Simulation summary

Sr3InO in Pm-3m
functional: GGA-PBEsol
frequency of the lowest Γ-point optical mode (negative values denote imaginary frequencies): 82.01 1/cm
300 K electron mean free path: 3.033 nm

HgZn3Se4 in P-43m, using the HgZn3S4 cell parameters
functional: B3LYP+SOC
computed energy band gap: 2.04 eV

KLaO2 in P63/mmc
functional: GGA-PBEsol
computed energy band gap: 3.76 eV

Li2LuAlO4 in I-42m
functional: PET-OMAD-S (machine-learned potential)
remark: doubtful: it relaxed to a cell whose proportions differ from the given one's by over 8%
V/N: 10.6 A^3/atom

Ga3N2As in P3m1, +2% equibiaxial strain in (10-10), other strain components zero
functional: mBEEF
D(E) averaged from about 0.4 eV below to about 0.4 eV above EF: 0.088 states/eV per atom

V2Ir3Al in P4/mmm
functional: HSE
computed energy band gap: 0.00 eV

Sr2Zn3CdO6 in C2, using the Ba2Zn3CdO6 cell parameters
functional: evGW0@r2SCAN
computed lowest direct bandgap: 2.388 eV

Ir4GeSi in P4/mmm, on the lattice of Ni4GeSi
functional: r²SCAN
remark: without LO-TO splitting
highest-frequency Γ mode without LO–TO splitting: 552 1/cm

RhNiCuGa in F-43m
functional: PET-OMat-S (machine-learned potential)
VRH shear modulus G: 55.17 GPa
VRH Young's modulus: 150.1 GPa
C11: 208.3 GPa
C12: 163.8 GPa
C44: 99.54 GPa
Poisson's ratio (Voigt–Reuss–Hill average): 0.360

cubic perovskite RbCaBr3
functional: G0W0+BSE
n at 589 nm including e–h interaction: 1.744

Ca3Cd2P4 in C2/m
functional: GGA-PBEsol
V/N: 21.5 A^3/atom

KF in Fm-3m, ε_biax = +1.6% in the (111) plane
functional: PBEsol+D3(BJ)
V/N: 18.1 A^3/atom
experiment: unstrained KF (Fm-3m): volume = 19.11 Å³/atom (diffraction)